r2SCAN run on Sc2Pt2Al (space group C2/m) finished: cell volume per atom = 18.2 Å^3/atom
HSE06 run on triclinic AgGa3Te5 (space group P1) finished: cell volume per atom = 31.3 Å^3/atom
r2SCAN run on orthorhombic BeSiP2 (space group Pna2_1) finished: total magnetic moment per atom = 0.00 μB/atom
r²SCAN+U run on rhombohedral Ba3Mn2MoO9 (space group R3m) finished: maximum on-site magnetic moment = 4.09 μ_B, saturation magnetic polarisation J_s = 0.00 T, ferromagnetic stabilization energy relative to the lowest competing magnetic order = -55 meV per magnetic atom
r²SCAN+rVV10 run on orthorhombic Cs2Rb7Br9 (space group Amm2) finished: total magnetic moment per atom = 0.00 μB/atom
r²SCAN+rVV10 run on cubic Li6NBr3 (space group Fm-3m) finished: E_f = -1.18 eV atom⁻¹
PBE run on orthorhombic dipotassium peroxide (space group Cmce) finished: cell volume per atom = 19.7 Å^3/atom; vs measured: volume = 19.10 Å³/atom (diffraction)
r²SCAN+rVV10 run on BaAuTeF (space group P4/nmm) finished: cell volume per atom = 23.8 Å^3/atom
r2SCAN run on tetragonal ordered Rb0.5K0.5CuF3 (space group I422) finished: maximum on-site magnetic moment = 0.72 μ_B, saturation magnetic polarisation J_s = 0.00 T, ferromagnetic stabilization energy relative to the lowest competing magnetic order = -55 meV per magnetic atom
r2SCAN run on orthorhombic Ag2NiO4 (space group Imma) finished: total magnetic moment per atom = 0.00 μB/atom
r2SCAN run on tetragonal BaCoSe2 (space group P4/nmm) finished: calculated density = 5.76 g/cm3, cohesive energy E_c = 4.23 eV atom⁻¹
r2SCAN run on orthorhombic sodium trichloride (space group P2_12_12_1) finished: calculated density = 1.97 g/cm3, energy above the convex hull of competing phases = 59 meV per atom, cohesive energy E_c = 2.29 eV atom⁻¹
an optimally tuned hybrid (PBE-based) run on tetragonal CdInAlSe4 (space group I-4) finished: tuned fraction of short-range exact exchange = 33.1 %, spread of the WF selected for tuning = 2.77 Å²
r2SCAN run on trigonal Li2RaZnAs2 (space group P3m1) finished: E_f = -0.88 eV atom⁻¹
r2SCAN run on trigonal SrBe2(PO4)2 (space group P-3) finished: cell volume per atom = 11.7 Å^3/atom
PBE run on monoclinic Li4AgI5 (space group Cc) finished: calculated density = 3.76 g/cm3, energy above the convex hull of competing phases = 1 meV per atom, cohesive energy E_c = 2.60 eV atom⁻¹
r²SCAN+U run on orthorhombic FeZrF6 (space group Immm) finished: mass loss as F2 in the first decomposition step = 14.6 %
vdW-DF-cx run on trigonal La2GeI2 (space group P-3m1) finished: E_f = -1.28 eV atom⁻¹
r2SCAN run on PbSO3 (space group Pnma) finished: cell volume per atom = 14.8 Å^3/atom; vs measured: PbSO3 (P21/m): volume = 14.77 Å³/atom (diffraction)
PBE run on cubic Ti2NbGa (space group F-43m) finished: total magnetic moment per atom = 0.42 μB/atom
r²SCAN+rVV10 run on cubic Cs2NaPrI6 (space group Fm-3m) finished: cell volume per atom = 46.7 Å^3/atom
r2SCAN run on orthorhombic KCrBr3 (space group Pnma) finished: total magnetic moment per atom = 0.80 μB/atom
PBE run on cubic GdPdBi (space group F-43m) finished: E_f = -0.94 eV atom⁻¹
r2SCAN run on monoclinic KPtF5 (space group C2/m), spin-restricted finished: cell volume per atom = 15.8 Å^3/atom
r²SCAN+D4 run on monoclinic Ta2O3Cl4 (space group C2/m) finished: E_f = -2.33 eV atom⁻¹
r²SCAN+D4 run on triclinic Ir4Se3Br6 (space group P1) finished: calculated density = 8.11 g/cm3, energy above the convex hull of competing phases = 56 meV per atom
r2SCAN run on tetragonal RbKHgS2 (space group P4/nmm) finished: cell volume per atom = 36.1 Å^3/atom
r²SCAN+D3 run on monoclinic CaSc2TiS6 (space group C2/m) finished: E_f = -2.05 eV atom⁻¹
HSE06 run on Cs3HSe2O8 phase III finished: calculated smallest direct band-gap energy E_g,dir = 6.16 eV
r2SCAN run on tetragonal Mn3Rh (space group I4/mmm) finished: maximum on-site magnetic moment = 3.89 μ_B, saturation magnetic polarisation J_s = 0.04 T, magnitude of the spin polarization at the Fermi level = 7 %, ferromagnetic stabilization energy relative to the lowest competing magnetic order = -343 meV per magnetic atom; vs measured: Mn3Rh (Pm-3m): ordered moment = 3.6 μB (for Mn, 77 K, neutron powder diffraction)
HSE06 run on monoclinic RbSeBr3 (space group P2_1/m) finished: calculated energy band gap = 2.65 eV
r²SCAN+rVV10 run on monoclinic Cs6InAs3 (space group P2_1/m) finished: bulk elastic modulus = 18 GPa